MgSc3Pt2 in #123; DFT (LDA); calculated band gap 0.00 eV
MgHfPtZn in #131, +1.2% biaxial strain in the (001) plane; DFT-HSE06; calculated band gap 0.00 eV
SmSnO in #129, on the lattice of LuSnO; DFT-HSE06; calculated band gap 0.00 eV
IrRh2Pt12 in #87, at 5 GPa; AM05; calculated band gap 0.00 eV
C2H2N2S in #62, at 8 GPa; HLE16; calculated band gap 1.96 eV
CoAl2 in #139; MS-B86bl; calculated band gap 0.00 eV
Se in #221; HSE03; calculated band gap 0.00 eV; vs experimental value: Se (trigonal): band gap 1.8 eV (300 K, direct)
Ti4CN3 in #65, +1.6% uniaxial strain along [010]; DFT-HSE06; calculated band gap 0.00 eV
SnGeSSe in #6; rev-vdW-DF2; calculated band gap 0.35 eV
LiBaSrO6At in F-43m; DFT-r2SCAN; calculated band gap 1.42 eV
Li2TaBiO6 in #146, +4.5% shear strain between [0001] and [11-20]; DD-RSH-CAM; calculated band gap 3.62 eV
MoWSi4 in #129, -1% biaxial strain in the (001) plane; DFT-HSE06; calculated band gap 0.00 eV
PdNiGe2 in P21/m, -3.6% uniaxial strain along [001]; HISS; calculated band gap 0.00 eV
TlRbLi2TeSe in #6; DFT-PBEsol; calculated band gap 1.39 eV
MnCN2 in #166; MS2; calculated band gap 1.67 eV; vs experimental value: band gap 3.4 eV (powder, 295 K, N K-edge X-ray emission and absorption)
Zn3Al3Si2TaO14 in #150; evGW0@r2SCAN; calculated band gap 5.94 eV
Mn5Pt4Au in P4/mmm; HLE17 (remark: not the ground state); calculated band gap 0.00 eV
Rb2MoF6 in #164; HSE12s (remark: doubtful: the cells may be in different spin or electronic states, so their differences needn't come from the stated change); calculated band gap 2.34 eV
C24H16S2 in #14, at 0.5 GPa; DD-r2SCANH; calculated band gap 3.16 eV
ScSeCl7 in P1, on the lattice of AlSeCl7; GW (G0W0@r2SCAN); calculated band gap 5.28 eV
CuIrI6 in #12; HSE06+D3(BJ); calculated band gap 0.00 eV
chalcopyrite-type CuPN2, +1.6% biaxial strain in the (100) plane, other dimensions held; DD-PBE0; calculated band gap 3.25 eV
Cd3Zn3SSe5 in #8; B3LYP; calculated band gap 2.15 eV
Sn3SiO8 in #21; BLYP; calculated band gap 1.91 eV